Calculated properties

w-BN (P63mc); LDA; calculated Eg 4.95 eV; vs measured: BN (hexagonal, P63/mmc): band gap = 6.4 eV (approximate)
half-Heusler HfNiSn (F-43m); GW (G0W0@LDA); calculated Eg 0.76 eV; vs measured: band gap = 0.22 eV (half-Heusler, approximate, undoped)
Sc2GaN3 (I4/mmm); LDA; calculated Eg 0.29 eV
face-centered cubic Ir, shear strain of +6.75% between the [001] and [110] directions; r2SCAN; calculated Eg 0.00 eV; vs measured: unstrained Ir (Fm-3m): band gap = 0 eV (a metal, no gap)
rocksalt ScN; r2SCAN; calculated Eg 0.33 eV; vs measured: band gap = 0.9 eV
ruthenium silicide Ru2Si (P-62m, no. 189), same cell size and shape as Pd2Si; LDA; calculated Eg 0.00 eV
ordered Ga0.5Al0.5As (I-42d, no. 122), same cell size and shape as GaAlP2; HSE06@PBE; calculated Eg 1.85 eV
rocksalt SrS; GW (G0W0@PBE); calculated Eg 3.99 eV; vs measured: band gap = 4.1 eV (298 K)
CdSO4 (I-4, no. 82); GLLB-SC; calculated Eg 6.91 eV
zinc indium gallium selenide ZnInGaSe4 (I-4, no. 82); HSE03; calculated Eg 1.95 eV
beryllium sulfide BeS (F-43m, no. 216), same cell size and shape as BeSe; HSE06@PBE; calculated Eg 4.36 eV; vs measured: unstrained BeS (F-43m): band gap = 5.5 eV
B2PSb (P-4m2, no. 115), pressure: 4 GPa; rSCAN; calculated Eg 0.69 eV
Ti-Ag-Ga compound TiAgGa2 (P4/mmm, no. 123); LDA; calculated Eg 0.00 eV
zincblende InP, (001)-plane biaxial strain: +1.5%, cell clamped out of plane; LDA; calculated Eg 0.22 eV; vs measured: unstrained InP (F-43m): band gap = 1.35 eV (300 K)
ordered Sc0.5Al0.5N (P-4m2, no. 115); GW (G0W0@PBE); calculated Eg 3.11 eV
Zr2HfN3 (P-3m1), on the lattice of Zr2TiN3; r2SCAN; calculated Eg 0.00 eV